When PtSi (Pnma) is measured, the formation enthalpy is -120 kJ/mol (298.15 K). We ran AM05 on PtSi in P63mc and found that its formation energy is -0.3 eV/atom.